First-principles data

Formula & Symmetry & Case & Method & Result & measured \\
\hline
O3-sodium cobalt oxide & R-3m, no. 166 & - & GGA-PBE & heat of formation -1.29 eV/atom & - \\
PtNiGe2 & P2_1/m, no. 11 & - & GGA-PBEsol & V/N 14.7 Å³ per atom & - \\
H2Zn4AsPO10 & P1, no. 1 & - & MACE-MPA-0 (machine-learned potential) & isotropic shear modulus μ (Hill approximation) 27.39 GPa; aggregate Young's modulus Y (VRH) 70.52 GPa; highest phonon frequency at q = 0 for the cell used in the calculation 3494 cm^-1; alloy formation enthalpy from the P-1 parent compounds HZn2PO5 and HZn2AsO5 0.923 meV atom⁻¹; polycrystalline Poisson's ratio ν (Hill average) 0.287; polycrystalline longitudinal sound velocity 4.719 km s⁻¹ & - \\
rock salt potassium iodide(001) surface & - & 7.2 Å film & HSE06@PBE & VBM depth below vacuum 6.48 eV & KI (Fm-3m): ionisation energy 7.3 eV (photoemission threshold) \\
LaNdZr2O7 & Imma & - & GGA-PBEsol & average distance d_avg from La to the 8 nearest atoms 2.526 Å & - \\
PdZn & R-3m, no. 166 & - & GGA-PBE & D(E) averaged from about 0.4 eV below to about 0.4 eV above E_F 0.387 states/eV per atom & - \\
Mn3Pt & P6_3/mmc, no. 194 & - & GGA-PBEsol & V/N 11.5 Å³ per atom & Mn3Pt (Pm-3m): volume 14.08 Å³/atom (diffraction) \\
GeO2 & Pa-3 & (001) surface, 4.8 Å film & r²SCAN & EA 6.32 eV & - \\